Calculated properties

Q: What does r2SCAN+D3(BJ) give for Ag-site Pb (PbAg) in hexagonal Ag2O (P-3m1, trigonal) (substitution level 1/18)?
A: The DOS within ~0.4 eV of E_F is 0.443 states/eV per atom.

Task: estimate the PBE result for rhombohedral ordered Hg0.5Zn0.5Se0.5Te0.5 (11-20) (R3m, rhombohedral) (8.5 Å thin film).
Answer: electron affinity 3.61 eV

Q: What does PBE+D3(BJ) give for a nanosheet of monoclinic Nb2SeS3Br4 (Cm, monoclinic) (2 monolayers)?
A: The calculated VBM–CBM gap is 1.23 eV.

Q: What does PW91 give for the (110) surface of LaNiSi (I41md) (7.4 Å film)?
A: The work function is 3.02 eV.

In the lab, bulk ZnGeN2 (Pna21) shows a band gap of 3.2 eV (powder, diffuse reflectance at room temperature).
Task: estimate the PBEsol result for beta-NaFeO2-type ZnGeN2 (010) (6.5 Å thin film).
Answer: calculated VBM–CBM gap 1.51 eV

Q: What does LDA give for tetragonal CaMnSi (P4/nmm, tetragonal) (remark: doubtful: it includes the strain energy of another functional's geometry)?
A: The formation energy per atom is -0.36 eV atom⁻¹.

Q: What does PBEsol give for FeSi-type AuBe (001) (4.7 Å thin film)?
A: The DOS within ~0.2 eV of E_F is 0.379 states/eV per atom.

Measurements on GeSe0.5S0.5 (alloy, Pnma) find an ionisation energy of 5.6 eV (XPS).
Q: What does rev-vdW-DF2 give for a nanosheet of orthorhombic ordered GeSe0.5S0.5 (Pmc2_1, orthorhombic) (3 monolayers) (remark: doubtful)?
A: The ionization energy is 4.62 eV.

Task: estimate the WC result for rhombohedral ordered Mg0.2Zn0.8Te (11-20) (R3m, rhombohedral) (6.5 Å thin film).
Answer: ionization energy 5.36 eV

When bulk SiO2 (hexagonal, P3121) is measured, the band gap is 8.9 eV (direct).
Task: estimate the HSE06 result for α-cristobalite SiO2 (001) (5.3 Å thin film).
Answer: calculated VBM–CBM gap 4.98 eV

Task: estimate the PW91 result for Ta substituting for W (site 1 of 2) in WMoS3Se (P3m1) (1 in 6) (remark: doubtful: it includes the strain energy of another functional's geometry).
Answer: substitution energy E_sub -0.57 eV

Q: What does PBE give for a sheet of Ge2MoCrTe6 (R3) (1 layer) (remark: doubtful: it includes the strain energy of another functional's geometry)?
A: The formation energy per atom is -0.02 eV atom⁻¹.

Task: estimate the PBE+D3(BJ) result for the (0001) surface of hcp Zn (P63/mmc) (7.4 Å film).
Answer: DOS within ~0.2 eV of E_F 0.197 states/eV per atom

Q: What does LDA give for a slab model of the (110) surface of ZnO (t ≈ 9 Å, outermost Zn atoms replaced with Ni)?
A: The net magnetization is 0.33 μB per atom.

Q: What does PBEsol give for hexagonal ordered Hf0.5Zr0.5N (P-6m2, hexagonal)?
A: The formation energy per atom is -1.93 eV atom⁻¹.

Q: What does HSE06@PBE give for trigonal Ga2AlPAs2 (11-20) (P3m1, trigonal) (4.0 Å thin film)?
A: The calculated smallest direct gap is 2.610 eV.

Measurements on undoped CaLa2S4 (Th3P4 type, I-43d) find a band gap of 2.7 eV (powder).
Task: estimate the r2SCAN result for P substituting for S in CaLa2S4 (I-42d) (1 in 16).
Answer: calculated maximum bandgap in the neighbourhood of the Fermi energy 0.977 eV and calculated E_LUMO − E_HOMO 0.431 eV

Q: What does PBEsol give for the (001) surface of wolframite-type MgWO4 (P2/c) (7.5 Å film)?
A: The electron affinity is 4.00 eV.

Experiment gives bulk WS2 (3R, R3m) a smallest direct gap of 2.06 eV (77 K, A exciton transition energy, exciton binding not added).
Task: estimate the HSE06@PBE result for a nanosheet of rhombohedral WS2 (2 monolayers).
Answer: calculated smallest direct gap 2.317 eV

Q: What does MACE-MPA-0 (machine-learned potential) give for a neutral Si vacancy defect (VSi) in orthorhombic ordered Si0.5Ge0.5 (Pmma, orthorhombic) (Si-rich limit, 32-atom supercell)?
A: The formation enthalpy is 2.24 eV.

Q: What does LDA give for Al5P4As (R3m)?
A: The second-order elastic constant C13 is 46.63 GPa, the second-order elastic constant C33 is 166.3 GPa and the second-order elastic constant C44 is 40.19 GPa.

Task: estimate the MACE-MPA-0 (machine-learned potential) result for hexagonal AlVC2 (10-10) (P6_3mc, hexagonal) (11.4 Å thin film).
Answer: specific surface energy 1.71 J/m2

Q: What does r2SCAN+rVV10 give for a nanosheet of monoclinic HfSn4S10 (C2/m, monoclinic) (number of layers: 1) (remark: doubtful: it includes the strain energy of another functional's geometry)?
A: The formation energy per atom is -0.74 eV atom⁻¹.

Task: estimate the SevenNet-l3i5 (machine-learned potential) result for a neutral Sr interstitial (Sr_i) in tetragonal ordered Ba0.5Sr0.5NbO3 (P4/mmm, tetragonal) (30-atom supercell, referenced to the pure elements).
Answer: formation enthalpy 6.46 eV